DFT results

Al2CuLiTe4 [#82], Ni_{Cu} defect by the study of a defect (r2SCAN+rVV10, against HSE06's band edges) → defect formation energy at mid-gap under the most favorable growth conditions 0.78 eV
AlPtPd2Fe2 [#10] by DFT (r2SCAN) → B0 186 GPa
Al2Fe5Ge [#129] by DFT (r2SCAN) → calculated density 6.72 g/cm³, formation energy ΔEcp relative to the most competing phases 124 meV per atom, atomisation energy per atom 4.36 eV per atom, total DOS at the Fermi energy 0.79 per eV per atom
SmCeN2 [#166] by DFT (r2SCAN) → modulus of elasticity in shear 94 GPa, Young's modulus 231 GPa
Ga12SbP11 [#8] by r2SCAN+rVV10 → enthalpy of formation -0.5 eV per atom
AuTi2 [#139] by DFT (r2SCAN) → net magnetic moment μ 0.0 Bohr magnetons per atom
Al2Ca2SiO7 [#4] by DFT (r2SCAN) → V/N 12 A^3/atom; vs measured: Al2Ca2SiO7 (P-421m): volume = 12.57 Å³/atom (diffraction)
NbHf5C6 [#164] by DFT (r2SCAN) → enthalpy of formation -1.0 eV per atom
CsSc2PaS4 [P-6m2] by DFT (r2SCAN) → V/N 22 A^3/atom
K2Br [P63/mmc] by DFT (r2SCAN) → calculated band-gap energy 0.0 eV
MnNiF8 [#59] by r2SCAN+rVV10 → calculated band-gap energy 1.1 eV
InGeAsO6 [#102] by r2SCAN+rVV10 → B0 224 GPa